PET-OMat-S (machine-learned potential) predicts that NaCl-type scandium arsenide (-1% (001) biaxial strain) (remark: without LO-TO splitting) has a highest optical phonon frequency at Γ of 233 cm^-1.
DFT-PBE gives WO3 in R-3c (on the lattice of TeO3) (remark: without LO-TO splitting) a highest optical phonon frequency at Γ of 1029 cm^-1.
DFT-PBEsol predicts that wurtzite aluminum nitride in P63mc (remark: without LO-TO splitting) has a highest optical phonon frequency at Γ of 716 cm^-1. Measurements on AlN (F-43m) find a highest zone-centre phonon of 646 cm⁻¹ (film, infrared spectroscopic ellipsometry).
PET-OMat-S (machine-learned potential) gives ordered GaP0.5Sb0.5 in P3m1 (remark: without LO-TO splitting) a highest optical phonon frequency at Γ of 319 cm^-1.